Simulation summary

| Compound | Symmetry | Case | Theory | Remark | Result | observed |
|---|---|---|---|---|---|---|
| ordered CdSe₀.₇₅Te₀.₂₅ | R3m | - | r²SCAN | - | volume 30.5 Å³ per atom | - |
| CoPtNiSi₃ | Pmm2 | uniaxially strained by -1.2% along [100] | PET-OMat-S (machine-learned potential) | doubtful: it relaxed to a cell whose proportions differ from the given one's by over 8% | volume 13.8 Å³ per atom | - |
| C₂H₈CdI₂N₄S₂ | P2₁/c | - | HSE06+D3 | - | computed band gap 4.35 eV | optical gap 3.83 eV (ultraviolet cut-off of the transmission spectrum) |
| C₇H₆N₂ | P2₁ | 2 GPa | r²SCAN+D3(BJ) | - | electron effective mass 2.53 electron masses | - |
| Ti₃NiS₆ | R3̄ | - | AM05 | - | density of states within about 0.2 eV of the Fermi level 0.361 states/eV per atom | - |
| AgSbTe₂ | Cmmm | - | HSE06 | doubtful: it includes the strain energy of another functional's geometry | energy relative to the Amm2 structure -33.06 meV/atom | - |
| Fe₄CoNi₁₅ | P4/mmm | 12 GPa | vdW-DF2 | - | magnetic moment 1.07 μB per atom | - |
| Cu2CdSiSe2Te2 | C2 | on the lattice of Cu2CdSiS2Te2 | PBEsol | - | onset of strong absorption (10 per μm) 1.755 eV; reflectance at 589 nm 36.31 %; refractive index at 589 nm 3.798; extinction coefficient at 589 nm 0.912; refractive index at 193 nm 1.767; extinction coefficient at 193 nm 2.253 | - |